Calculated properties

At the HSE level, the point defect F_i^{0} in Al6P2As3Sb (Pmm2) (24-atom cell) shows a calculated maximum gap around the Fermi energy of 0.797 eV and a calculated occupied-unoccupied gap of 0.000 eV.
At the HISS level, the (11-20) surface of InBaTeO6 (P312) (5.5 Å film) (remark: doubtful: it includes the strain energy of another functional's geometry) shows a γ_surf of 0.9 J m-2.
At the HSEsol level, the point defect Se_S (site 4 of 4) in InNb6S8 (P3) (12.5% Se) shows a mean density of states in a window of roughly ±0.4 eV centred on E_F of 0.182 states/eV per atom.
At the HSE level, the (10-10) surface of Fe3Zr2Si (P63/mmc) (8.5 Å film) shows a calculated bandgap energy of 0.0 eV.
At the DD-r2SCANH level, the point defect Sb_Pb in PbMgBr4 (P2/m) (1 in 4) (remark: doubtful) shows a calculated maximum gap around the Fermi energy of 2.379 eV.
According to LDA, the point defect B_i^{0} in CuAgAuY3Mg3 (P3) (27-atom cell) has a mean density of states in a window of roughly ±0.4 eV centred on E_F of 0.758 states/eV per atom.
At the GGA-PBEsol level, the (11-20) surface of ordered Hf2CSi0.5Ge0.5 (P-6m2) (6.5 Å film) (remark: doubtful: the cell's symmetry or starting geometry may have kept it from a lower structure) shows a γ_surf of 2.4 J m-2.
At the HSE06+D3(BJ) level, Bi2Te2O (C2/m) shows a V/N of 26 Å³ per atom.
According to MACE-MPA-0 (machine-learned potential), ordered Sc2Te0.75Se2.25 (C2) has a bulk elastic modulus of 38 GPa.
At the GGA-PBEsol level, the point defect Zr_Sc in Zn4ScCa (F-43m) (1 in 4) shows a mean density of states in a window of roughly ±0.4 eV centred on E_F of 0.595 states/eV per atom.
According to r²SCAN, Sn3AuBa (I4mm) has a V/N of 29 Å³ per atom. Experiment gives Sn3AuBa (I4mm) a volume of 27.75 Å³/atom (293 K, diffraction).
According to GGA-PBEsol, the point defect Cl_S (6-fold site) in La3NOS2 (C2/m) (1 in 8) has a calculated maximum gap around the Fermi energy of 1.760 eV and a calculated occupied-unoccupied gap of 0.000 eV.
According to v2-sregTM, the (11-20) surface of ScZrPSe (R3m) (7.3 Å film) has a mean density of states in a window of roughly ±0.2 eV centred on E_F of 0.629 states/eV per atom.
According to r²SCAN, GaAgV (P4/nmm) has a unit-cell parameter a of 3.116 Å and a unit-cell parameter c of 9.358 Å.
According to vdW-DF3-opt2, MgBa3Ge2 (Ibam) (remark: doubtful: it includes the strain energy of another functional's geometry) has an E_form of -0.5 eV per atom.
At the HSE level, the point defect V_Be^{0} in Be2RbF5 (C2) (32-atom cell) shows an average outward displacement of the defect's nearest neighbors of -0.035 Å and a largest displacement magnitude among host-lattice atoms of 1.179 Å.
At the mBEEF level, the point defect V_Mo^{0} (site 1 of 4) in MoO3 (P1) (32-atom cell) (remark: doubtful) shows a calculated maximum gap around the Fermi energy of 1.219 eV. When undoped MoO3 (Pnma) is measured, the optical gap is 3.1 eV (commercial sample, approximate, optical absorption edge).
According to r²SCAN, the point defect Li_i^{0} in Cr2ScRbO8 (C2/m) (36-atom cell) has a largest displacement magnitude among host-lattice atoms of 0.262 Å.
At the r²SCAN level, the (1 0 0) surface of Ga2AuIrLa (P4/nmm) (8.6 Å film) shows a mean density of states in a window of roughly ±0.2 eV centred on E_F of 0.533 states/eV per atom.
At the GGA-PBEsol level, Ni5Co6 (P-1) shows a V/N of 10 Å³ per atom.
According to HSE06+D3(BJ), a 2D sheet of Nb3SBr7 (P3m1) (3 layers) (remark: doubtful: the run may have ended in a false, metastable or unconverged electronic or spin state) has a CBM depth below vacuum of 6.3 eV.
According to r²SCAN, the (1 0 0) surface of W2Ti2CN (I-4m2) (6.3 Å film) has a mean density of states in a window of roughly ±0.2 eV centred on E_F of 0.619 states/eV per atom.
According to SCAN+rVV10, the point defect H_i^{0} in Ta2O5 (Cmcm) (42-atom cell) has a calculated maximum gap around the Fermi energy of 3.569 eV and a calculated occupied-unoccupied gap of 0.000 eV. In the lab, undoped Ta2O5 (phase not stated) shows a band gap of 4.0 eV (approximate).
At the HSE level, the (010) surface of YScMn2CSi2 (Cm) (3.7 Å film) shows a mean density of states in a window of roughly ±0.2 eV centred on E_F of 0.385 states/eV per atom, an electron spin polarization in an energy window around E_F of 25.05 % and a maximum local spin moment of 3.435 μ_B.
At the GGA-PBEsol level, the point defect Co_Cu in Al6CuAg (Fm-3m) (1 in 4) shows a substitutional energy of -0.4 eV.
According to GGA-PBEsol, the (1 1 1) surface of Rh3Pu (Pm-3m) (6.8 Å film) has a work function of 4.1 eV.
According to HSE, a neutral K vacancy (18-fold site) in K3Cu3As2 (R-3m) (32-atom cell) has a calculated maximum gap around the Fermi energy of 1.626 eV and a calculated occupied-unoccupied gap of 0.000 eV.
At the HSE level, the (10-10) surface of Sn3Ni2RhLa3 (P-62m) (6.4 Å film) shows a work function of 2.6 eV.
At the PBEsol+DMFT level, VW3S4Se4 (P3m1) shows a max. long-lived d moment (PM state) of 0.528 μ_B and a largest instantaneous d-shell moment m_inst of 1.848 μ_B.
At the PET-OMAD-S (machine-learned potential) level, Sr3SeTeS (C2/m) shows a V/N of 31 Å³ per atom.
According to HSEsol, the (1 1 0) surface of Ni5Ge (Cmme) (6.0 Å film) (remark: doubtful: it includes the strain energy of another functional's geometry) has a γ_surf of 1.6 J m-2.
According to GGA-PBEsol, the point defect V_Ga^{0} in GaPd4Y5 (P4/mmm) (40-atom cell) has a mean density of states in a window of roughly ±0.4 eV centred on E_F of 0.654 states/eV per atom.